Calculated properties

| Formula | Symmetry | Case | experiment | Theory | Remark | Result |
|---|---|---|---|---|---|---|
| GaAlSe3 | Cm | - | - | HSE06@PBE | - | theoretical lowest direct bandgap 1.659 eV |
| TeMoO₆ | P4mm, tetragonal | - | - | GGA-PBEsol | doubtful | avg. NN distance at the Te site (5 neighbors) 1.903 angstrom |
| Co₃NiSi₈ (cobalt nickel silicide) | R-3m, rhombohedral | (10-10) in-plane biaxial strain of +2% | - | PET-OMat-S (machine-learned potential) | - | volume 13.2 Å³ per atom |
| MoW₃S₄Te₄ | Pm, monoclinic | - | - | r²SCAN+D3(BJ) | - | cell length a 5.907 angstrom; unit cell dimension b 3.338 angstrom; cell length c 13.55 angstrom; density 7.997 g/cm³; mean NN distance 2.545 angstrom; cell angle beta (conventional cell) 91.49 ° |
| CsRbV₂F₁₀ (cesium rubidium vanadium fluoride) | Pmc2₁, orthorhombic | - | - | r²SCAN | - | magnetic moment 0.00 Bohr magnetons per atom |
| potassium hexabromoselenate | Fm-3m, cubic | at a pressure of 2 GPa | - | DFT-LDA | without LO-TO splitting | highest-frequency Γ mode without LO–TO splitting 247 cm-1 |
| PbO | Fm-3m | - | PbO (P4/nmm): volume = 19.83 Å³/atom (295 K, diffraction) | rev-vdW-DF2 | - | volume 17.8 Å³ per atom |
| gallium nitride | P6₃/mmc, hexagonal | at a pressure of 3 GPa | GaN (wurtzite, P63mc) at ambient pressure: band gap = 3.44 eV (300 K) | GLLB-SC | - | theoretical lowest direct bandgap 2.820 eV |
| Sn₂Si₆C₇Ge | P3m1, trigonal | (0001) in-plane biaxial strain of -1% | - | GGA-PBEsol | - | cell length a 3.224 angstrom; cell length c 22.77 angstrom; density 4.556 g/cm³; mean NN distance 1.943 angstrom; shortest bond length from Si to its first coordination sphere 1.846 angstrom; longest Si–neighbour distance in the first coordination sphere 1.960 angstrom |
| diiron silicide | P6₃/mmc, hexagonal | at a pressure of 6 GPa | - | optB88-vdW | - | magnetic moment 0.97 Bohr magnetons per atom |
| ZrHf₃S₇Se | Cm, monoclinic | uniaxially strained by +2.4% along [010], zero transverse strain | - | PBE+D3(BJ) | - | directionally averaged hole effective mass (harmonic mean) 0.660 m0; strain-induced change in total energy 5.150 meV atom⁻¹; uniaxial stress (+ tensile, − compressive) 3.177 GPa |
| Hf₂Ti₃C₂N₃ | Cm, monoclinic | (010) in-plane biaxial strain of -3% | - | GGA-PBE | - | DOS within ~0.2 eV of EF 0.302 states/eV per atom |
| tetragonal PTO | P4mm, tetragonal | - | formation enthalpy = -1145.2 kJ/mol (tetragonal, 298 K) | GGA-PBEsol | - | formation energy from the elements -2.41 eV/atom |
| ZnCdSSe | P3m1, trigonal | - | - | GGA-PBE | - | directionally averaged hole effective mass (harmonic mean) 0.307 m0 |
| iron carbide | Pnma, orthorhombic | (100) in-plane biaxial strain of +0.75% | - | DFT-LDA | - | DOS within ~0.4 eV of EF 0.827 states/eV per atom; degree of spin polarisation around EF -15.78 %; maximum spin magnetic moment on a single atom 1.962 μB |
| PrNi2B2C | I4/mmm | +2.4% biaxial strain in the (110) plane | - | GGA-PBEsol | - | (110) out-of-plane strain -1.619 % |